DFT results

Task: estimate the GGA-PBE result for the (11-20) surface of WMoSb2 (P-6m2, no. 187) (film thickness 3.6 Å).
Answer: specific surface energy 1.39 J m⁻²

Q: What does r2SCAN+rVV10 give for the (0001) surface of TaGe2 (P6222, no. 180) (film thickness 6.7 Å) (remark: doubtful: it includes the strain energy of another functional's geometry)?
A: The specific surface energy is 2.16 J m⁻².

Task: estimate the r2SCAN+rVV10 result for a neutral vacancy on the Cu sublattice (site 2 of 3) in Cu5NiSn2 (Pmm2, no. 25) (32-site supercell).
Answer: N(E) within ~0.4 eV of EF 0.375 states/eV per atom

Q: What does GGA-PBEsol give for a neutral vacancy on the Ga sublattice in ScCu2GaO4 (P-3m1, no. 164) (32-site supercell)?
A: The net magnetic moment of the simulation cell (spin only) is 3 Bohr magnetons and the maximum local spin moment is 0.214 Bohr magnetons.

Q: What does rVV10 give for a sheet of Sn2PtS3Se3 (Cm) (1 layer) (remark: doubtful)?
A: The ionization potential is 5.90 eV.

Q: What does PBE+D3(BJ) give for a 2D sheet of HfZrS3Se (Cm, no. 8) (2-layer slab)?
A: The ionization potential is 5.99 eV.

Task: estimate the HSE06@PBE result for the (100) surface of N-melilite (Y2Si3N4O3) (film thickness 3.8 Å).
Answer: CBM depth below vacuum 2.12 eV

Task: estimate the GGA-PBEsol result for ZnSiN2 (R3m, no. 160).
Answer: volume per atom 10.5 Å^3/atom

Q: What does DFT-LDA give for ZrPtSi2 (Pmn21, no. 31)?
A: The volume per atom is 15.3 Å^3/atom.

Task: estimate the r2SCAN meta-GGA result for hexagonal FeGe (P6/mmm).
Answer: N(E) within ~0.4 eV of EF 0.547 states/eV per atom, spin polarization P close to the Fermi level -6.36 % and maximum local spin moment 2.303 Bohr magnetons
As measured, it has an ordered moment of 1.67 μB (hexagonal, for Fe, 4.2 K).

Task: estimate the DFT-LDA result for a 2D sheet of alpha-GeSe (2-layer slab).
Answer: ionization potential 4.86 eV
When GeSe (orthorhombic (GeS-type, Pnma)) is measured, the ionisation energy is 5.47 eV (photoemission).

Q: What does r2SCAN+D3(BJ) give for Li4AlGa3C4 (P-43m, no. 215)?
A: The volume per atom is 10.0 Å^3/atom.

Q: What does GGA-PBE give for a neutral Bi vacancy in rhombohedral BiFeO3 (R3c) (30-atom cell)?
A: The net magnetic moment of the simulation cell (spin only) is 1 Bohr magnetons and the maximum local spin moment is 3.437 Bohr magnetons.

Q: What does GGA-PBE give for Si2GeSn (Pmma, no. 51)?
A: The N(E) within ~0.2 eV of EF is 0.095 states/eV per atom.

Task: estimate the GGA-PBE result for the (010) surface of Si2P2S (Cmc21, no. 36) (film thickness 9.4 Å) (remark: doubtful: it includes the strain energy of another functional's geometry).
Answer: specific surface energy 0.68 J m⁻²

Q: What does r2SCAN meta-GGA give for CdZn2O3 (R3, no. 146)?
A: The volume per atom is 13.3 Å^3/atom.

Task: estimate the MACE-MPA-0 (machine-learned potential) result for a neutral Li interstitial in Cd5S2SeTe2 (Cm) (30-atom cell, from the pure elements).
Answer: defect formation enthalpy ΔHf -0.70 eV

Task: estimate the rigid-ion Morse (force field) result for Mg3NiO4 (Pm-3m) (remark: not the ground state).
Answer: volume per atom 9.4 Å^3/atom

Task: estimate the r2SCAN meta-GGA result for Cu (Fm-3m, no. 225).
Answer: N(E) within ~0.4 eV of EF 0.313 states/eV per atom

Task: estimate the r2SCAN+rVV10 result for ZrTiN2O (Cc, no. 9) (remark: doubtful: it includes the strain energy of another functional's geometry).
Answer: E_form -2.29 eV/atom

Q: What does GGA-PBEsol give for a (110)-cut slab of PdNi (approximately 9 Å thick, {100} in cubic notation, with copper replacing the outermost palladium)?
A: The N(E) within ~0.2 eV of EF is 1.601 states/eV per atom, the spin polarization P close to the Fermi level is -74.03 % and the maximum local spin moment is 0.721 Bohr magnetons.

Task: estimate the PW91 result for Ti2GeO6 (C2, no. 5) (remark: doubtful).
Answer: me* 1.80 m_0

Task: estimate the GGA-PBE result for Li4InGa3Se8 (R3m).
Answer: D_calc 4.094 g/cm³, average nearest-neighbour interatomic distance 2.432 Å, a-axis length 8.190 Å, c lattice constant 20.60 Å, average nearest-neighbor distance around In (CN = 4) 2.665 Å and average nearest-neighbor distance around Ga (CN = 4) 2.515 Å

Q: What does RPBE give for the (010) surface of InGaN2 (Cm, no. 8) (film thickness 6.7 Å)?
A: The CBM depth below vacuum is 4.37 eV.